Task: estimate the r²SCAN+rVV10 result for In<sub>31</sub>RuS<sub>32</sub>Te<sub>16</sub> (space group Cm).
Answer: atomic volume 30.7 Å^3/atom

In experiments on CuLaO2 (R-3m), the volume is 18.10 Å³/atom (diffraction).
Q: What does r2SCAN give for delafossite CuLaO<sub>2</sub> (space group R-3m)?
A: The atomic volume is 18.1 Å^3/atom.

As measured, Ag2Eu3 (P4/mbm) has a volume of 32.32 Å³/atom (diffraction).
Task: estimate the r2SCAN result for Ag<sub>2</sub>Eu<sub>3</sub> (space group P4/mbm).
Answer: atomic volume 30.7 Å^3/atom

Q: What does r2SCAN give for AlMo<sub>3</sub>V<sub>4</sub> (space group P4/mmm)?
A: The atomic volume is 14.3 Å^3/atom.

Task: estimate the r²SCAN+rVV10 result for LiSbTe2 (space group R-3m).
Answer: atomic volume 28.1 Å^3/atom

Q: What does r2SCAN give for ClGdO<sub>3</sub>Se (space group Pnma)?
A: The atomic volume is 19.2 Å^3/atom.

Q: What does HSE06 give for LuO<sub>4</sub>W (space group P-1)?
A: The atomic volume is 12.4 Å^3/atom.

Task: estimate the r2SCAN result for Ag<sub>9</sub>Ca<sub>2</sub>Mg<sub>3</sub> (space group C222).
Answer: atomic volume 20.0 Å^3/atom

Q: What does HSE06 give for CuPt<sub>2</sub>S<sub>4</sub> (space group P2/m)?
A: The atomic volume is 18.0 Å^3/atom.

Experimentally, LiNbO3 (R-3c) has a volume of 10.29 Å³/atom (diffraction).
Task: estimate the r²SCAN+rVV10 result for paraelectric lithium metaniobate.
Answer: atomic volume 10.5 Å^3/atom

Q: What does r²SCAN+rVV10 give for Au<sub>3</sub>Pb<sub>2</sub> (space group P-3m1)?
A: The atomic volume is 23.7 Å^3/atom.

Task: estimate the r2SCAN result for CaPdCd (space group Pnma).
Answer: atomic volume 22.3 Å^3/atom

Q: What does r2SCAN give for La<sub>8</sub>O<sub>26</sub>Si<sub>5</sub>SnSr<sub>2</sub> (space group P1)?
A: The atomic volume is 14.4 Å^3/atom.

In experiments on Nd (P63/mmc), the volume is 34.18 Å³/atom (diffraction).
Task: estimate the r2SCAN result for fcc Nd (space group Fm-3m).
Answer: atomic volume 35.5 Å^3/atom

Q: What does r2SCAN give for B2 AlSc?
A: The atomic volume is 19.1 Å^3/atom.

Task: estimate the r²SCAN+U result for CeNiTeO6 (space group P42nm).
Answer: atomic volume 12.6 Å^3/atom

In the lab, NbON (P21/c) shows a volume of 10.65 Å³/atom (diffraction).
Q: What does r²SCAN+rVV10 give for niobium(V) oxynitride (space group I4<sub>1</sub>md)?
A: The atomic volume is 13.1 Å^3/atom.

As measured, ZnSb (Pbca) has a volume of 24.41 Å³/atom (diffraction).
Task: estimate the r2SCAN result for CdSb-type zinc monoantimonide.
Answer: atomic volume 24.4 Å^3/atom

Q: What does r2SCAN give for HfZn (space group Pnma)?
A: The atomic volume is 17.9 Å^3/atom.

Experimentally, GaPd (P213) has a volume of 14.68 Å³/atom (295 K, diffraction).
Q: What does LDA give for B20 GaPd?
A: The atomic volume is 14.1 Å^3/atom.

Task: estimate the r²SCAN+rVV10 result for S<sub>4</sub>Sn<sub>3</sub> (space group R-3m).
Answer: atomic volume 23.5 Å^3/atom

As measured, Ni2Si (Pnma) has a volume of 10.92 Å³/atom (diffraction).
Q: What does r2SCAN give for orthorhombic dinickel silicide?
A: The atomic volume is 10.6 Å^3/atom.

Q: What does r²SCAN+rVV10 give for As<sub>3</sub>Ba<sub>3</sub>OV (space group Pnma)?
A: The atomic volume is 30.0 Å^3/atom.

Q: What does r²SCAN+U give for Cu<sub>23</sub>Lu<sub>24</sub>O<sub>72</sub>Y (space group P-1)?
A: The atomic volume is 11.0 Å^3/atom.

Task: estimate the r²SCAN+D4 result for Se<sub>4</sub>Te (space group Cc).
Answer: atomic volume 32.9 Å^3/atom

In the lab, LaN (Fm-3m) shows a volume of 18.30 Å³/atom (diffraction).
Task: estimate the r2SCAN result for LaN (space group I4mm).
Answer: atomic volume 18.8 Å^3/atom

Q: What does r2SCAN give for Cu<sub>3</sub>LiTe<sub>4</sub>Ti (space group P-43m)?
A: The atomic volume is 25.1 Å^3/atom.

Task: estimate the r2SCAN result for CuGe<sub>3</sub>Ni<sub>12</sub> (space group P4/mmm).
Answer: atomic volume 11.0 Å^3/atom

Q: What does r2SCAN give for Ag<sub>3</sub>AsSe<sub>4</sub> (space group Pmn2<sub>1</sub>)?
A: The atomic volume is 25.3 Å^3/atom.

Q: What does r2SCAN give for Ru<sub>3</sub>SiV<sub>2</sub> (space group Cmmm)?
A: The atomic volume is 13.0 Å^3/atom.

Task: estimate the HSE06 result for AgHgS (space group C2/m).
Answer: atomic volume 26.0 Å^3/atom

When ZrTe3 (P21/m) is measured, the volume is 28.95 Å³/atom (293 K, diffraction).
Q: What does r²SCAN+D4 give for zirconium tritelluride (space group P2<sub>1</sub>/m)?
A: The atomic volume is 29.9 Å^3/atom.